First-principles data

* CdIn2SnO6 (space group P-6m2, No. 187): MACE-MPA-0 (machine-learned potential) (remark: without LO-TO splitting) maximum zone-center phonon frequency (no LO-TO splitting) 600 cm-1
* SnPt2S6 (space group P-31m, No. 162): SevenNet-l3i5+D3(BJ) (machine-learned potential) (remark: without LO-TO splitting) maximum zone-center phonon frequency (no LO-TO splitting) 318 cm-1
* BaAl4 (space group I4/mmm, No. 139), (001) plane strained biaxially by +3%: PBE (remark: without LO-TO splitting) maximum zone-center phonon frequency (no LO-TO splitting) 305 cm-1
* V4MoCAs4 (space group P3m1): PET-OMat-S (machine-learned potential) (remark: without LO-TO splitting) maximum zone-center phonon frequency (no LO-TO splitting) 522 cm-1
* ordered Si0.5Ge0.5 (space group R-3m, No. 166): MACE-MPA-0 (machine-learned potential) (remark: without LO-TO splitting) maximum zone-center phonon frequency (no LO-TO splitting) 401 cm-1; vs observed: Si0.5Ge0.5 (diamond-type random alloy, Fd-3m): highest zone-centre phonon 490 cm⁻¹ (film, 300 K, Raman scattering)
* YNiBi (space group F-43m, No. 216), lattice parameters set to YPdBi values: PBEsol (remark: without LO-TO splitting) maximum zone-center phonon frequency (no LO-TO splitting) 150 cm-1
* AuZn (space group Fd-3m, No. 227): PET-OMat-S (machine-learned potential) (remark: without LO-TO splitting) maximum zone-center phonon frequency (no LO-TO splitting) 130 cm-1
* FePd (space group P63/mmc, No. 194): MACE-MPA-0 (machine-learned potential) (remark: without LO-TO splitting) maximum zone-center phonon frequency (no LO-TO splitting) 226 cm-1